Computed values

tetragonal calcium aluminum oxide (Ca12Al14O33) (space group I-4, #82) / vdW-DF3-opt2 / unit-cell parameter a: 12.024 Å / lattice parameter c: 11.922 Å
orthorhombic LaGaO3 (space group Pnma) / HSEsol / unit-cell parameter a: 5.451 Å / lattice parameter b: 7.705 Å / lattice parameter c: 5.469 Å; vs experiment: a = 5.493 Å (powder XRD, on the paper's own axes)
ScCu2 (space group I4/mmm) / rVV10 / unit-cell parameter a: 3.321 Å / lattice parameter c: 8.368 Å
monoclinic CsLaP4O12 (space group P21, #4) / B3LYP / unit-cell parameter a: 7.335 Å / lattice parameter b: 9.422 Å / lattice parameter c: 8.975 Å / unit-cell angle β: 99.36 deg
orthorhombic PrNi intermetallic (space group Cmcm, #63) / GGA-PBE / unit-cell parameter a: 3.880 Å / lattice parameter b: 10.713 Å / lattice parameter c: 4.337 Å; vs experiment: a = 3.831, b = 10.543, c = 4.369 Å (diffraction, on the paper's own axes)
dolomite CaMg(CO3)2 (space group R-3, #148) / GGA-PBEsol / unit-cell parameter a: 4.811 Å / lattice parameter c: 15.912 Å; vs experiment: a = 4.807, c = 16.003 Å (dolomite, single crystal)
monoclinic Rb5Li6B11O22 (space group C2, #5) / GGA-PBE / unit-cell parameter a: 11.833 Å / lattice parameter b: 7.184 Å / lattice parameter c: 14.026 Å / unit-cell angle β: 107.87 deg
antifluorite Rb2S (space group Fm-3m, #225) / PBE0 / unit-cell parameter a: 7.777 Å; vs experiment: a = 7.665 Å (fluorite or antifluorite type)
cotunnite-type CaH2 (space group Pnma) / BLYP / unit-cell parameter a: 5.968 Å / lattice parameter b: 3.593 Å / lattice parameter c: 6.832 Å; vs experiment: a = 5.945, b = 3.592, c = 6.805 Å (powder X-ray diffraction, on the paper's own axes)
Eu3S4 (space group I-43d) / BLYP / unit-cell parameter a: 8.779 Å; vs experiment: a = 8.533 Å (Th3P4 type)
gray As / r²SCAN0 (remark: it relaxed far from the starting structure) / unit-cell parameter a: 3.560 Å / lattice parameter c: 15.578 Å; vs experiment: a = 3.76, c = 10.548 Å (trigonal)
hexagonal Pd2Si / HSE06+D3 / unit-cell parameter a: 6.371 Å / lattice parameter c: 3.426 Å; vs experiment: a = 6.497 Å (Fe2P type (C22), Pd-rich limit)
hcp Tc (space group P63/mmc, #194) / vdW-DF-cx / unit-cell parameter a: 2.729 Å / lattice parameter c: 4.366 Å; vs experiment: a = 2.74, c = 4.39 Å (hexagonal)
spinel-type K2Cd(CN)4 / AM05 / unit-cell parameter a: 12.992 Å; vs experiment: a = 12.87 Å (H1_1 (spinel type), diffraction)
rock-salt PrAs / HSE06+D3 / unit-cell parameter a: 5.983 Å; vs experiment: a = 6 Å (NaCl type (B1))
hexagonal titanium aluminum carbide (Ti3AlC2) (space group P63/mmc, #194) / vdW-DF2 / unit-cell parameter a: 3.131 Å / lattice parameter c: 18.831 Å; vs experiment: a = 3.079, c = 18.589 Å (polycrystal, Rietveld refinement)
CsCl-type ScAl / r²SCAN+rVV10 / unit-cell parameter a: 3.363 Å; vs experiment: a = 3.388 Å
C15 LaRu2 / GGA-PBEsol / unit-cell parameter a: 7.601 Å; vs experiment: a = 7.702 Å (cubic Laves phase, MgCu2 type)
A-type Pr2O3 / LAK / unit-cell parameter a: 3.912 Å / lattice parameter c: 6.194 Å; vs experiment: a = 3.85, c = 6 Å (A-type (hexagonal La2O3 type))
PbF2 (space group Fm-3m) / r²SCAN+rVV10 / unit-cell parameter a: 5.892 Å; vs experiment: a = 5.93 Å (CaF2 type (C1), phase stable above 200 C)
orthorhombic SiP (space group Cmc21, #36) / GGA-PBEsol / unit-cell parameter a: 3.505 Å / lattice parameter b: 20.420 Å / lattice parameter c: 13.627 Å; vs experiment: a = 3.526, b = 20.563, c = 13.666 Å (single crystal, 293 K, single-crystal X-ray diffraction, on the paper's own axes)
spinel MnCr2S4 (space group Fd-3m, #227) / r²SCAN+rVV10 / unit-cell parameter a: 10.065 Å; vs experiment: a = 10.06 Å (spinel)
skutterudite CoAs3 (space group Im-3) / LAK / unit-cell parameter a: 8.340 Å; vs experiment: a = 8.206 Å (skutterudite, 298 K)
Ba4Cu3Ge20 (space group Pm-3n) / r²SCAN / unit-cell parameter a: 10.687 Å; vs experiment: a = 10.676 Å (diffraction)
cubic copper aluminum oxide (CuAl2O4) (space group Fd-3m, #227) / PBE+D3 / unit-cell parameter a: 8.107 Å; vs experiment: a = 8.08 Å (powder X-ray diffraction at room temperature)
ThSi2-type BaGe2 (space group I41/amd) / vdW-DF-cx / unit-cell parameter a: 4.721 Å / lattice parameter c: 14.672 Å; vs experiment: a = 4.769, c = 14.737 Å (diffraction)
tetragonal K2Ce(PO4)2 (space group I41/amd, #141) / r²SCAN0 / unit-cell parameter a: 6.802 Å / lattice parameter c: 17.605 Å; vs experiment: a = 7.032, c = 16.68 Å (diffraction)
CsCl-type NH4Cl (space group P-43m, #215) / PBE0 / unit-cell parameter a: 3.862 Å
rutile-type CrO2 / PBE+U / unit-cell parameter a: 4.462 Å / lattice parameter c: 2.960 Å; vs experiment: a = 4.41 Å
spinel CoCr2O4 (space group Fd-3m) / optB88-vdW / unit-cell parameter a: 8.320 Å; vs experiment: a = 8.335 Å (cubic spinel, ceramic, powder diffraction)
A15 Mo3Al (space group Pm-3n) / revPBE+D3 / unit-cell parameter a: 4.888 Å; vs experiment: a = 4.95 Å (A15)
monoclinic CaCuP2O7 (space group P21/c, #14) / revPBE / unit-cell parameter a: 5.380 Å / lattice parameter b: 8.234 Å / lattice parameter c: 13.634 Å / unit-cell angle β: 110.68 deg